Task: estimate the DFT-PBEsol result for Na2Ba2H3F3 in P-4m2, tetragonal (at a pressure of 3 GPa).
Answer: volume 14 Å³/atom

Q: What does DFT-PBE give for Ru2IrNi in P2/m, monoclinic?
A: The calculated band gap is 0.0 eV.

Experimentally, unstrained LiO (P63/mmc) has a volume of 8.47 Å³/atom (diffraction).
Task: estimate the PET-MAD-S 1.6 (machine-learned potential) result for hexagonal LiO in P63/mmc, hexagonal (+0.5% [11-20] uniaxial strain).
Answer: volume 8 Å³/atom

Task: estimate the GW (G₀W₀@PBE) result for InBAl2N4 in P3m1.
Answer: calculated band gap 2.1 eV

Task: estimate the DFT-PBE result for a 2D sheet of MoSe2 (in-plane uniaxial ε = +2.4%, ⊥ shortest lattice translation).
Answer: hole mass (harmonic mean over directions) 0.627 m_e, energy relative to the unstrained cell 5.663 meV/atom and uniaxial stress, positive in tension 2.260 N/m

Q: What does PET-OMat-S (machine-learned potential) give for PbSnO2Se in P4/mmm, tetragonal?
A: The shear modulus (Hill average) is 45.57 GPa, the Young's modulus (Hill average) is 116.0 GPa, the elastic constant C11 is 195.7 GPa, the elastic constant C12 is 93.84 GPa, the elastic constant C13 is 29.03 GPa and the elastic constant C33 is 118.7 GPa.

Task: estimate the HSE06@PBE result for SnSi5Ge6 in C2, monoclinic (+2% [010] uniaxial strain).
Answer: calculated band gap 0.9 eV

Q: What does DFT-PBE give for ordered In0.5Ga0.5N in P3m1, trigonal?
A: The volume is 14 Å³/atom.

Task: estimate the PET-MAD-S 1.6 (machine-learned potential) result for ordered Cd0.5Zn0.5O in P-4m2, tetragonal (-1.2% biaxial strain parallel to (001)) (remark: without LO-TO splitting).
Answer: top optical phonon 514 cm-1

Task: estimate the PET-MAD-S 1.6 (machine-learned potential) result for ordered Hf0.5Zr0.5N in P4/nmm, tetragonal.
Answer: shear modulus (Hill average) 133.0 GPa, Young's modulus (Hill average) 331.2 GPa, elastic constant C11 384.5 GPa, elastic constant C12 191.5 GPa, elastic constant C13 75.87 GPa and elastic constant C33 492.0 GPa

Task: estimate the MACE-MPA-0 (machine-learned potential) result for TiSiO4 in P2, monoclinic (+3% biaxial strain parallel to (100)).
Answer: volume 17 Å³/atom

Q: What does PET-OMat-S (machine-learned potential) give for HfNiSi4 in R-3m, rhombohedral?
A: The shear modulus (Hill average) is 63.99 GPa, the Young's modulus (Hill average) is 165.3 GPa, the elastic constant C11 is 201.9 GPa, the elastic constant C12 is 106.7 GPa, the elastic constant C13 is 71.17 GPa and the elastic constant C33 is 293.7 GPa.

Task: estimate the SCAN result for InAlO3 in Cm, monoclinic.
Answer: volume 11 Å³/atom

Q: What does DFT-PBEsol give for CuInSe2 in P3m1 (+2% biaxial strain in the (0001) plane)?
A: The energy relative to the unstrained cell is 6.410 meV/atom and the mean in-plane stress, positive in tension is 2.148 GPa.

Task: estimate the HSEsol result for La2ScTaO7 in Cmmm, orthorhombic.
Answer: calculated band gap 4.2 eV

Q: What does DFT-PBE give for Zr2AlN MAX phase?
A: The density of states within about 0.2 eV of the Fermi level is 0.384 states/eV per atom.

Q: What does DFT-PBEsol give for CoPdSi2 in P21, monoclinic?
A: The volume is 12 Å³/atom.

As measured, unstrained SiC (21R, R3m) has a = 3.08, c = 52.89 Å. As measured, unstrained SiC (phase not stated) has a density of 3.2 g/cm³ (fibre).
Q: What does DFT-PBEsol give for 24R-SiC in R3m, rhombohedral (-1% biaxial strain parallel to (0001))?
A: The lattice constant a is 3.050 Å, the lattice constant c is 60.58 Å, the density is 3.274 g/cm³, the mean distance to the nearest neighbour is 1.873 Å, the shortest distance from Si to its first shell of neighbours is 1.872 Å and the longest distance from Si to its first shell of neighbours is 1.891 Å.

Q: What does DFT-PBEsol give for SnHfSiO6 in P2, monoclinic (ε = +2% along [010], all other strain components zero)?
A: The calculated smallest direct gap is 3.384 eV.

Task: estimate the DFT-PBE result for Cd3HgSTe3 in P3m1 (remark: doubtful: it includes the strain energy of another functional's geometry).
Answer: energy of formation -0.5 eV/atom

Task: estimate the PBE+D3(BJ) result for ReSSe in P63mc, hexagonal (at a pressure of 2 GPa).
Answer: density of states within about 0.2 eV of the Fermi level 0.706 states/eV per atom

Task: estimate the MS2 result for Pb2NbTiO6 in P4/mmm (+3.6% biaxial strain in the (110) plane) (remark: doubtful: the k-mesh, or the interpolation on it, may be too coarse).
Answer: density of states within about 0.2 eV of the Fermi level 0.264 states/eV per atom

Q: What does PET-OMat-S (machine-learned potential) give for rock salt TiN in Fm-3m, cubic (remark: without LO-TO splitting)?
A: The top optical phonon is 487 cm-1.

Task: estimate the GFN1-xTB (tight binding) result for Ge7C in P3m1, trigonal.
Answer: volume 22 Å³/atom